{"formula": "As2CdGe", "case": "(110)-cut slab, ~8 Å thick, indexed on the ordered crystal's axes, outermost As replaced by P", "xc": "GGA-PBEsol", "calculated band gap [eV]": 0.64}
{"formula": "MoN4TaW2", "sg": "P3m1", "case": "(11-20) slab, film thickness 7.2 Å", "xc": "GGA-PBE", "density of states within about 0.2 eV of the Fermi level [states/eV per atom]": 0.593}
{"formula": "β-GaSe", "sg": "P63/mmc", "case": "sheet, 3 layers", "xc": "GLLB-SC", "calculated band gap [eV]": 2.34, "observed": "GaSe (P63/mmc): optical gap 3.3 eV (nanostructure, 1 layer, cathodoluminescence)"}
{"formula": "NbSnS4", "sg": "P3m1", "case": "neutral Nb vacancy, 24-atom cell, from the pure elements", "xc": "LDA", "remark": "doubtful: it includes the strain energy of another functional's geometry", "formation energy [eV]": 4.81}
{"formula": "AuGaLi2", "sg": "F-43m", "case": "Ge-for-Ga substitution (Ge_Ga), substitution level 1/8", "xc": "GGA-PBEsol", "density of states within about 0.4 eV of the Fermi level [states/eV per atom]": 0.297}
{"formula": "AlLaO3", "sg": "I4/mcm", "case": "neutral Al vacancy (V_Al), supercell size: 40 atoms", "xc": "GGA-PBE", "net spin moment of the cell [μB]": 3, "largest spin moment on one atom [μB]": 0.203}
{"formula": "Si4TaTi", "sg": "Amm2", "case": "(010) slab, film thickness 5.3 Å", "xc": "GGA-PBEsol", "surface energy [J/m²]": 2.16}
{"formula": "Ru2GaP", "sg": "P21", "xc": "GGA-PBE", "remark": "without LO-TO splitting", "highest zone-center phonon [cm⁻¹]": 427}
{"formula": "K2PbSiTe4", "sg": "C2/m", "case": "(010) slab, film thickness 8.4 Å", "xc": "WC", "ionization energy [eV]": 4.29}
{"formula": "ordered Ge0.5Si0.5O2", "sg": "P-42_1m", "xc": "PBE0@PBE", "calculated band gap [eV]": 5.72}
{"formula": "Hg2MgSTe2", "sg": "P3m1", "case": "(11-20) slab, film thickness 8.9 Å", "xc": "GGA-PBEsol", "calculated band gap [eV]": 1.06}
{"formula": "Co2Ni2As3P", "sg": "Pmm2", "xc": "PET-OMat-S (machine-learned potential)", "remark": "doubtful: the cell and its end members may not have kept one structure", "energy of mixing from CoNiAs2 and CoNiP2 in the Pmma structure [meV/atom]": 8.135}